Mo2Se3Te in Pmn21 was studied in PBE+D3(BJ), where its calculated Eg^dir equals 0.829 eV. Measurements on Mo2Se3Te (alloy, P63/mmc) find an optical gap of 1.42 eV (1 layer, photoluminescence peak).
Within HSE06@PBE, K2TaBiO6 in Fm-3m, no. 225 is found to have a calculated Eg^dir of 2.454 eV.
Within r2SCAN+D4, a nanosheet of BiSbSe3 (biaxial in-plane strain ε = +1.5%) is found to have a calculated Eg^dir of 1.231 eV.
Within DFT (PBEsol), InGa2N3 in Cmc21, no. 36 (-1.5% axial strain in the [100] direction) is found to have a calculated Eg^dir of 0.771 eV.
Within DFT (PBE), ScNbO4 in P-4m2, no. 115 is found to have a calculated Eg^dir of 2.157 eV. Measurements on ScNbO4 (P2/c) find an optical gap of 4.8 eV (from a fit with excitons, not a Tauc plot, at room temperature, by diffuse reflectance, on a powder).
Cd2ZnSeTe2 in P3m1, no. 156 ((0001) plane strained biaxially by +1.5%) was studied in r2SCAN meta-GGA, where its calculated Eg^dir equals 0.893 eV.
Al4PAs3 in Amm2 was studied in GW (G0W0@PBE), where its calculated Eg^dir equals 2.014 eV.
Mg2TiGeO6 in R3, no. 146 (+1% axial strain in the [0001] direction) was studied in HSE06 hybrid DFT, where its calculated Eg^dir equals 5.129 eV.
Within DFT (PBEsol), LiInSe2 in I4/mcm is found to have a calculated Eg^dir of 1.243 eV. Experimentally, LiInSe2 (Pna21) has a band gap of 2.8 eV (295 K, optical absorption).
Within r2SCAN meta-GGA, MgZn3O4 in Pmm2, no. 25 (+1.6% axial strain in the [100] direction) is found to have a calculated Eg^dir of 1.735 eV. As measured, MgZn3O4 (alloy, P63mc) has a band gap of 3.83 eV (film, optical absorption).
Within GW (G0W0@LDA), cubic SrTiO3 is found to have a calculated Eg^dir of 3.761 eV. Experimentally, it has a smallest direct gap of 3.77 eV (cubic perovskite, single crystal, 300 K, spectroscopic ellipsometry).
Within HSE06@PBE, Na3InF6 in Fm-3m, no. 225 (pressure: 10 GPa) is found to have a calculated Eg^dir of 7.312 eV.